Ba2YbSbO6 (Fm-3m): calculated and measured properties

Lattice constant a: calculated: DFT (PBE) 8.447 Å | experiment: 8.368 Å (X-ray powder diffraction)
Volume: calculated: DFT (r2SCAN) 14.71 Å³/atom; DFT (PBE) 15.07 Å³/atom; MACE-MPA-0+D3(BJ) (machine-learned potential) 15.32 Å³/atom | experiment: 14.65 Å³/atom (diffraction)